DFT results

Calculations on the (100) surface plane of Cs₃AgO (space group Pm3̄m) with r2SCAN meta-GGA yield a γ_surf of 0.11 J m-2. Calculations on Y2Re3Mn3Al2B2 (space group Cm) with r2SCAN meta-GGA yield a ρ of 8.74 g cm⁻³, an energy relative to competing phases of 91 meV/atom, a cohesive energy per atom of 5.30 eV atom⁻¹ and a density of states at the Fermi level of 0.58 per eV per atom. Calculations on Co(SO₄)F (space group P1̄) with r2SCAN+U+rVV10 yield a bulk elastic modulus of 58 GPa. Calculations on sodium gallium hydride (space group Cmcm) with r2SCANh yield an average H₂ desorption energy for complete release of 0.33 eV per molecule and a theoretical weight loss on complete H₂ release of 4.17 %. Calculations on Cu₂Ni₂O₅ (space group C2/m) with r2SCAN+U yield a ρ of 6.28 g cm⁻³ and an energy relative to competing phases of 89 meV/atom. With r2SCAN+rVV10, we obtain for the (100) surface plane of thallium bismuth selenide (space group Fd3̄m) a γ_surf of 0.33 J m-2. Calculations on AlB2-type chromium diboride with r2SCAN meta-GGA yield a maximum local magnetic moment of 1.91 Bohr magnetons, a spontaneous magnetization of 0.00 T, an abs(P(E_F)) of 0.00 % and an energetic preference for ferromagnetism over the lowest-lying alternative ordering of -28 meV per magnetic atom. Measurements on it find an ordered moment of 0.5 μB (for Cr, in a cycloidal order, by neutron scattering, on a very thin sample). Calculations on MoAgAsS (space group P-6m2) with r2SCAN+rVV10 (remark: the magnetic order is undecided) yield a maximum local magnetic moment of 0.11 Bohr magnetons, a spontaneous magnetization of 0.02 T, an abs(P(E_F)) of 1 % and an energetic preference for ferromagnetism over the lowest-lying alternative ordering of 0.1 meV per magnetic atom. Calculations on C₃Sb₄ (space group C2/m) with r2SCAN+rVV10 yield a cell volume per atom of 21.6 Å³/atom. With r2SCAN meta-GGA, we obtain for WMnB (space group Pnma) a bulk elastic modulus of 308 GPa. Calculations on Nb3Cr2In (space group P-1) with r2SCAN meta-GGA yield a formation energy of 0.02 eV atom⁻¹. With r2SCAN+U, we obtain for Ca2Cu3Mn3Tc8O24 (space group P-4m2) a formation energy of -1.83 eV atom⁻¹.